We ran Stillinger-Weber (force field) on Hg$_{3}$STe$_{2}$ [Imm2, No. 44] and found that its mean atomic volume is 30.5 Å³/atom.
We ran HSE06 hybrid DFT on NaAg$_{4}$Cl$_{5}$ [I4/mmm, No. 139] (uniaxially strained by -0.75% along [001]) and found that its mean atomic volume is 22.0 Å³/atom.
We ran MS0 on stannite-type Ag$_{2}$ZnSnS$_{4}$ and found that its mean atomic volume is 23.1 Å³/atom.
When HfZrSnSe6 [P312] (-1% biaxial strain in the (0001) plane) is calculated with PET-OMat-S+D3(BJ) (machine-learned potential), the mean atomic volume is 24.6 Å³/atom.
When MgHf$_{2}$Ir$_{3}$ [P4/mmm, No. 123] is calculated with AM05, the mean atomic volume is 16.3 Å³/atom.
When high-temperature hexagonal BaAl$_{2}$O$_{4}$ is calculated with r2SCAN meta-GGA, the mean atomic volume is 14.9 Å³/atom. Experiment gives it a volume of 14.88 Å³/atom (diffraction).
When BiOF [R-3m] is calculated with DFT (PBEsol), the mean atomic volume is 15.3 Å³/atom. When BiOF (P4/nmm) is measured, the volume is 14.57 Å³/atom (diffraction).
We ran optB88-vdW on cubic BaZrO$_{3}$ [Pm$\bar{3}$m, No. 221] and found that its mean atomic volume is 15.2 Å³/atom. When it is measured, the volume is 14.73 Å³/atom (diffraction).
We ran MACE-MPA-0 (machine-learned potential) on GaP [P4$_{2}$/mnm, No. 136] and found that its mean atomic volume is 21.9 Å³/atom. Experiment gives GaP (F-43m) a volume of 20.24 Å³/atom (diffraction).
When GeSi4C [Imm2] is calculated with PET-OMat-S (machine-learned potential), the mean atomic volume is 17.3 Å³/atom.
When Ti$_{2}$Ni [I4/mcm, No. 140] is calculated with DFT-LDA, the mean atomic volume is 13.8 Å³/atom. Measurements on Ti2Ni (Fd-3m) find a volume of 14.94 Å³/atom (diffraction).
When SrCaSb [I4/mmm, No. 139] (6 GPa) is calculated with MACE-MPA-0+D3(BJ) (machine-learned potential), the mean atomic volume is 28.8 Å³/atom.
When ZrPtGa [P6$_{3}$/mmc, No. 194] is calculated with MACE-MPA-0 (machine-learned potential), the mean atomic volume is 17.5 Å³/atom.
When Nb2PtAl3 [P3m1] is calculated with r2SCAN+SOC, the mean atomic volume is 16.4 Å³/atom.
When MgScAu$_{2}$ [Fm$\bar{3}$m, No. 225] is calculated with HSE06 hybrid DFT, the mean atomic volume is 18.5 Å³/atom.
When Mg6SSe2Te3 [Pm] (-2.4% biaxial strain in the (100) plane) is calculated with r2SCAN meta-GGA, the mean atomic volume is 28.4 Å³/atom.
When Zr2Pt2GaAs [I-42d] is calculated with r2SCAN+rVV10, the mean atomic volume is 19.5 Å³/atom.
We ran DFT-LDA on GaAl$_{4}$As$_{5}$ [Cm, No. 8] and found that its mean atomic volume is 22.3 Å³/atom.
We ran DFT-LDA on Rb2CaMgAs2 [P-4m2] and found that its mean atomic volume is 29.6 Å³/atom.
When TaAgZnIn [P4mm, No. 99] is calculated with DFT (PBEsol), the mean atomic volume is 17.0 Å³/atom.
We ran r2SCAN meta-GGA on Nb$_{5}$Ru$_{3}$ [P4/mmm, No. 123] and found that its mean atomic volume is 16.4 Å³/atom.
We ran mBEEF on Ba$_{2}$SrLu$_{4}$O$_{9}$ [R3, No. 146] and found that its mean atomic volume is 16.0 Å³/atom.
We ran SCAN on HfPd3 [Pm-3m] and found that its mean atomic volume is 15.5 Å³/atom. Measurements on HfPd3 (P63/mmc) find a volume of 15.57 Å³/atom (diffraction).
When Ba$_{2}$GaNbO$_{6}$ [Fm$\bar{3}$m, No. 225] (-1.5% equibiaxial strain in (111)) is calculated with r2SCAN meta-GGA, the mean atomic volume is 12.8 Å³/atom.
When CH$_{5}$NO$_{2}$ [Pc, No. 7] (2 GPa) is calculated with DFT-LDA, the mean atomic volume is 7.2 Å³/atom.
We ran r2SCAN+rVV10 on V$_{3}$Fe$_{5}$ [R32, No. 155] (remark: doubtful) and found that its mean atomic volume is 12.1 Å³/atom.
When YSc$_{2}$Au$_{3}$ [P4/mmm, No. 123] is calculated with DFT-LDA, the mean atomic volume is 19.0 Å³/atom.
We ran r2SCAN+rVV10 on Zr$_{2}$VFe$_{3}$ [R$\bar{3}$m, No. 166] (remark: doubtful) and found that its mean atomic volume is 15.2 Å³/atom.
We ran DFT (PBEsol) on MgCd2SSe2 [Immm] and found that its mean atomic volume is 20.9 Å³/atom.
When CuIn$_{3}$N$_{2}$S$_{2}$ [P$\bar{4}$m2, No. 115] is calculated with HSE06 hybrid DFT, the mean atomic volume is 18.2 Å³/atom.
When metacinnabar (HgS) is calculated with r2SCAN meta-GGA, the mean atomic volume is 26.2 Å³/atom. Experimentally, HgS (F-43m) has a volume of 25.05 Å³/atom (diffraction).
We ran r2SCAN meta-GGA on Na$_{4}$CsI$_{5}$ [Immm, No. 71] and found that its mean atomic volume is 39.4 Å³/atom.